DFT results

FeSb2C6O6F12 [P4/mnc, No. 128]
functional: r2SCAN+U+rVV10
energy of formation: -1.63 eV/atom

TiPbBa2O6 [P4mm, No. 99]
functional: r²SCAN
energy of formation: -2.65 eV/atom

nickel chromate [Cmcm, No. 63]
functional: r2SCAN+U
energy of formation: -1.56 eV/atom

Bi2AlSr2LiH2 [P-4m2, No. 115]
functional: HSE
energy of formation: -0.65 eV/atom

Bi2CdCa2 [Pnma, No. 62]
functional: r2SCAN+rVV10
energy of formation: -0.81 eV/atom

MgSrBaP2 [Cmc21, No. 36]
functional: r2SCAN+rVV10
energy of formation: -1.20 eV/atom

cesium lead trifluoride [Ima2, No. 46]
functional: r2SCAN+rVV10
energy of formation: -2.71 eV/atom

InTh2N [P4/nmm, No. 129]
functional: r²SCAN
energy of formation: -0.99 eV/atom

Be9O6N2 [P63/mmc, No. 194]
functional: r²SCAN
energy of formation: -2.43 eV/atom

gallium sesquisulfide [Imm2, No. 44]
functional: r2SCAN+rVV10
energy of formation: -0.81 eV/atom
experimental value: Ga2S3 (Cc): formation enthalpy = -516 kJ/mol (298 K, thermochemical tables)

MgLi [Fd-3m, No. 227]
functional: r²SCAN
energy of formation: -0.03 eV/atom

Mg6SeS5 [C2/m, No. 12]
functional: HSE
energy of formation: -1.55 eV/atom

Pb3CaTeS3 [Pm-3m, No. 221]
functional: r²SCAN
energy of formation: -0.96 eV/atom

IrSi2 [P4/mmm, No. 123]
functional: r2SCAN+rVV10
energy of formation: -0.15 eV/atom

BiAl2Sb2 [P3m1, No. 156]
functional: r²SCAN
energy of formation: -0.19 eV/atom

chalcopyrite BeSiAs2 [I-42d]
functional: r2SCANh
energy of formation: -0.31 eV/atom